First-principles data

Q: What does DFT-LDA give for Sn2CGe (P3m1) (remark: doubtful)?
A: The DOS within ~0.2 eV of EF is 0.202 states/eV per atom.

Task: estimate the rev-vdW-DF2 result for WZrSeTe3 (P3m1) ([1-100] axis strained uniaxially by -0.75%).
Answer: DOS within ~0.2 eV of EF 0.348 states/eV per atom

Task: estimate the r2SCAN meta-GGA result for Nb2CS (P63/mmc) (constrained to the Zr2CS lattice) (remark: doubtful).
Answer: DOS within ~0.2 eV of EF 0.518 states/eV per atom

Q: What does revPBE give for Ag3In3BiSb (Pm) (remark: doubtful: it includes the strain energy of another functional's geometry)?
A: The E_f is 0.06 eV atom⁻¹.

Task: estimate the r2SCAN meta-GGA result for RbAu (Pm-3m).
Answer: average volume per atom 34.5 Å³/atom
When RbAu (Pm-3m) is measured, the volume is 34.64 Å³/atom (diffraction).

Task: estimate the SevenNet-0 (machine-learned potential) result for ScTaO4 (P21/c).
Answer: K0 166 GPa

Task: estimate the r2SCAN meta-GGA result for ordered Sn0.5Ge0.5O2 (Pnc2) ((001) plane strained biaxially by -1.5%).
Answer: largest O–ligand distance in the first coordination shell 2.072 Å and strain component in the direction normal to (001) 1.532 %

Q: What does LAK give for BaSrNBr (R3m)?
A: The calculated band gap is 1.85 eV.

Q: What does PET-OMat-S (machine-learned potential) give for cubic perovskite PbSnO3 (at p = 8 GPa)?
A: The average volume per atom is 13.4 Å³/atom.
Experimentally, PbSnO3 (Fd-3m) at ambient pressure has a volume of 15.39 Å³/atom (diffraction).

Task: estimate the GGA-PBE result for LaNbO4 (P21/c).
Answer: La-site bond length averaged over the 6 nearest neighbours 2.433 Å

Q: What does GGA-PBEsol give for ordered Sn0.125Si0.875C (P3m1)?
A: The low-frequency dielectric constant is 11.0.

Task: estimate the GGA-PBEsol result for MoOS (P4/nmm).
Answer: lowest Γ-point phonon frequency excluding acoustic modes (imaginary reported as negative) 103.3 cm⁻¹